Calculated properties

Y7Mn8TiTe8O48 (P-1) / r2SCAN+U / energy of formation -2.2 eV/atom
InSe3 (P1) / r2SCAN meta-GGA / bulk modulus 13 GPa
TiTa₅ (P2₁/m, No. 11) / r2SCAN meta-GGA / energy of formation 0.0 eV/atom
YTa₃N₆ (P2₁/m, No. 11), molybdenum substituting for tantalum (Mo(Ta)) / the study of a defect in HSE06 (with r2SCAN's lattice and size correction) / defect's donor level by HSE06, below the conduction-band bottom 0.12 eV / defect's acceptor level by HSE06, above the valence-band top 1.22 eV / defect's deepest level by HSE06, from the nearer band edge 0.12 eV
Ba₃SeO₆ (C2/m, No. 12) / HSE06 hybrid DFT / computed least direct gap 4.62 eV / computed band gap with spin-orbit coupling 4.54 eV
FeVSbO₆ (P4₂nm, No. 102) / HSE06 hybrid DFT / energy of formation -1.9 eV/atom
B27 titanium monosilicide, element: H / r2SCAN meta-GGA / mean binding energy of H in the voids -0.35 eV / swelling on filling with H 0.9 % / H atoms taken up per formula unit 0.25
Zr₄ZnGa₁₀Al (Pmm2, No. 25) / r2SCAN+rVV10 / bulk modulus 111 GPa
Ta₆Nb (R3̄, No. 148) / r2SCAN meta-GGA / density 15.53 g/cm³ / energy above competing phases 7 meV/atom / cohesive energy 7.68 eV/atom / states at Fermi level 1.24 per eV per atom
X2 phase yttrium orthosilicate / the study of doping limits (r2SCAN, against HSE06's band edges) / n-type doping limit below the conduction-band bottom 0.56 eV / p-type doping limit above the valence-band top 1.07 eV
NbP (I41md), interstitial N / r2SCAN meta-GGA / binding energy of one added N atom -1.55 eV / volume that one added N atom takes up 9.5 Å³ / change of the cell's net moment with one N atom added 0.00 μB
In₃₁MoO₃₂ (I4mm, No. 107) / r2SCAN meta-GGA / volume 18 Å³/atom
SbSiTe3 (R-3) / HSE06 hybrid DFT / computed band gap 0.9 eV; vs experimental value: band gap 0.6 eV (powder, optical absorption edge)
Fe₁₄CoGa (Cmmm, No. 65) / r2SCAN meta-GGA / bulk modulus 176 GPa
Ag8Al (I4/mmm) / r2SCAN meta-GGA / bulk modulus 106 GPa
Cu₂MoO₅ (C2/m, No. 12) / r2SCAN+U / computed least direct gap 1.85 eV
chalcopyrite silver aluminum selenide (I4̄2d, No. 122) / r2SCAN meta-GGA / net moment 0.0 μB/atom
Ba3GeO5 (P4/ncc) / DD-r2SCANH with spin-orbit coupling / excess of the least direct gap over the band gap by DD-r2SCANH 0.00 eV
Fe₂Co₅Ni₅ (C2/m, No. 12) / r2SCAN meta-GGA / bulk modulus 210 GPa
ordered In₁.₅Ga₀.₅O₃ (R3̄, No. 148) / G0W0@r2SCAN / computed band gap by G0W0 3.38 eV
LaAuTl₂ (I4/mmm, No. 139) / r2SCAN+rVV10 / elongation of the equilibrium shape 1 / flatness of the equilibrium shape 1.09 / share of the equilibrium shape on its main form of face 29 % / mean surface energy of the equilibrium shape 0.932 J/m² / formation energy of a 5 nm particle -0.361 eV per atom / sphericity of the equilibrium shape 0.97
Ag₁₆HfSn₇Te₁₆Se₈ (Pm, No. 6) / r2SCAN+rVV10 / energy of formation -0.2 eV/atom
Ru₅Rh₄ (I4/mmm, No. 139) / DFT (PBEsol) / volume 13 Å³/atom
Ti8GaC4 (I4/m) / r2SCAN meta-GGA / net moment 0.0 μB/atom
In2Ga4O9 (C2/m) / the study of doping limits (r2SCAN, against HSE06's band edges) / p-type doping limit above the valence-band top 0.84 eV / n-type doping limit below the conduction-band bottom -1.46 eV / lower doping limit -1.46 eV
Ti4Zn2N (Fd-3m), (100) surface / r2SCAN+rVV10 / surface energy 2.4 J/m2
chalcopyrite ZnGeSb₂, sodium interstitial defect (Naᵢ) / the study of a defect (r2SCAN, against HSE06's band edges) / defect's formation energy in mid-gap, under the growth that favours it 0.91 eV / interstitial's formation energy in mid-gap, from its element -0.03 eV
AgIn2SbTe2 (I-4m2) / HSE06 with spin-orbit coupling where it matters, averaged at 300 K, over all directions / mean hole mass in HSE06 0.41 mₑ
Mo₇SF₄₈ (Im3̄m, No. 229) / HSE06+D3 / net moment 0.0 μB/atom
Fe₆Ge₅ (C2/m, No. 12), (0 2 1) slab / RPBE / adsorption energy of H by RPBE -0.40 eV / adsorption energy of OH by RPBE -0.09 eV / adsorption energy of H less that of OH by RPBE -0.31 eV
L21 Ni₂ZrIn / r2SCAN+rVV10 / bulk modulus 159 GPa
calcium perrhenate (P3̄m1, No. 164) / HSE06 hybrid DFT / computed band gap 5.5 eV